[optB88-vdW] gallium aluminum phosphide (GaAl2P3) (Cc, #9): calculated energy band gap = 1.70 eV
[DFT-PBEsol] MgNaBO3 (C2/c, #15), under uniaxial strain of -0.5% in the [100] direction (remark: doubtful): reciprocal of the direction-averaged inverse hole effective mass = 1.671 m₀
[DFT-PBEsol] CoPtOSe (R3m, #160): enthalpy of formation = -0.32 eV per atom
[DFT-PBEsol] diindium pentatelluride (In2Te5) (I4/m, #87), under uniaxial strain of +1.5% in the [001] direction (remark: without LO-TO splitting): highest phonon wavenumber at q = 0 (without LO–TO splitting) = 185 1/cm
[HSE06@PBE] lead tin oxide (Pb2SnO3) (P21/m, #11): calculated energy band gap = 1.04 eV
[DFT-PBEsol] manganese telluride (Mn2Te3) (R-3, #148): magnetic moment = 0.00 μB/atom
[TPSS] HfWC2 (R-3m): N(E) within ~0.4 eV of E_F = 0.280 states/eV per atom
[PBEsol+D3] ordered GaTe0.5Se0.5 (P-6m2, #187): cell volume per atom = 27.1 A^3/atom
[DFT (LDA)] cesium selenide (Cs2Se3) (Cmc21, #36) (remark: doubtful: it includes the strain energy of another functional's geometry): enthalpy of formation = -0.86 eV per atom
[r²SCAN+rVV10] lead aluminum tantalum oxide (Pb2AlTaO6) (P4/mmm, #123) (remark: doubtful): electron band mass = 0.44 m₀
[DFT (r2SCAN)] In7P4As3 (Cm) (remark: doubtful: it includes the strain energy of another functional's geometry): enthalpy of formation = -0.39 eV per atom
[DFT-PBEsol] copper(II) oxide (CuO) (P42/mmc, #131), +1.5% (100) biaxial strain: cell volume per atom = 11.0 A^3/atom; vs expt.: unstrained CuO (C2/c): volume = 9.85 Å³/atom (diffraction)
[DFT (r2SCAN)] Y2OTe2 (P-6m2, #187): cell volume per atom = 27.8 A^3/atom
[GW (G0W0@PBE)] rock-salt RbH (Fm-3m): calculated energy band gap = 5.12 eV; vs expt.: optical gap = 4.91 eV (at an unstated temperature, by optical transmission)
[DFT-PBE] scandium gallium oxide (ScGaO3) (R32, #155): calculated density = 4.885 g/cm3, average nearest-neighbor distance ⟨d_NN⟩ = 2.016 Å, a = 5.210 Å, lattice constant c = 14.11 Å, mean distance between the scandium site and the 6 closest atoms = 2.133 Å
[MACE-MPA-0 (machine-learned potential)] strontium lead niobium oxide (Sr2PbNbO6) (Fm-3m, #225) (remark: without LO-TO splitting): highest phonon wavenumber at q = 0 (without LO–TO splitting) = 691 1/cm